formula; space group; system; method; remark; volume per atom [Å3/atom]; experimental value
VTa₃S₁₀; P4mm; P = 3 GPa; SevenNet-0 (machine-learned potential); -; 31.5; -
ZrSr₂GeO₆; Pmm2; -; MACE-MPA-0+D3(BJ) (machine-learned potential); -; 13.1; -
ordered InP₀.₈₇₅As₀.₁₂₅; R3; -3.6% [0001] uniaxial strain; PBE+D4; -; 23.1; -
face-centered cubic tin; -; -; GGA-PBE; -; 27.8; Sn (I41/amd): volume = 27.06 Å³/atom (298 K, diffraction)
ordered Hf₀.₄Zr₀.₆C; R3̄m; -0.5% (101̄0) biaxial strain; GGA-PBE; -; 12.8; -
LiNbO3-type nickel titanate; -; +1% (0001) biaxial strain; GGA-PBE; -; 10.3; unstrained NiTiO3 (R-3): volume = 10.08 Å³/atom (diffraction)
NiLiH₂; P4/mmm; P = 10 GPa; r²SCAN; -; 6.4; -
Sr2NF; R-3m; -; GGA-PBE; -; 19.5; -
CrMoW₂N₄; P3̄m1; -3% [0001] uniaxial strain; r²SCAN; doubtful; 9.5; -
La₂Li₂Si₂Ge; Cmc2₁; -; GGA-PBEsol; -; 20.6; -
BiInCu₆; Pmm2; -; LDA; -; 14.1; -
ordered Sn₀.₅Si₀.₅O₂; F222; -3% (001) biaxial strain; rigid-ion Morse (force field); -; 17.7; -
VMnS₄; Cmmm; -; LDA; -; 15.6; -
Sr2CaWO6; Fm-3m; -; GGA-PBEsol; -; 14.0; Sr2CaWO6 (P21/c): volume = 13.84 Å³/atom (293 K, diffraction)
ordered GeSe₀.₅Te₀.₅; R3̄m; -; PET-OMat-S (machine-learned potential); -; 24.9; -
hexagonal diamond Si; P63/mmc; -1.5% biaxial strain in the (0001) plane; revPBE; -; 20.1; unstrained Si (Fd-3m): volume = 20.02 Å³/atom (diffraction)
Se; C2/m; -; GGA-PBEsol; -; 21.9; Se (P21/c): volume = 29.81 Å³/atom (299 K, diffraction)
Ag8SnSe6; Pmn21; +3% biaxial strain in the (001) plane; r²SCAN; -; 23.7; unstrained Ag8SnSe6 (Pmn21): volume = 22.80 Å³/atom (diffraction)
AlY₃N₄; P4̄3m; -; MACE-MPA-0 (machine-learned potential); -; 16.4; -
Bi₂O₃ (bismuth oxide); Fd3̄m; -; MACE-MPA-0+D3(BJ) (machine-learned potential); -; 17.7; Bi2O3 (P-421c): volume = 16.91 Å³/atom (diffraction)
B11 CuTi; -; P = 8 GPa; SCAN; -; 13.3; CuTi (P4/nmm) at ambient pressure: volume = 14.22 Å³/atom (diffraction)
ordered Sn₀.₂₅Si₀.₇₅O₂; C2; -1.5% [010] uniaxial strain; SevenNet-0 (machine-learned potential); -; 16.3; -
3C-gallium phosphide; -; -; GFN1-xTB (tight binding); -; 22.5; volume = 20.24 Å³/atom (diffraction)
ordered Ge₀.₁₂₅Si₀.₈₇₅; Amm2; -; PET-OMAD-S (machine-learned potential); -; 20.3; -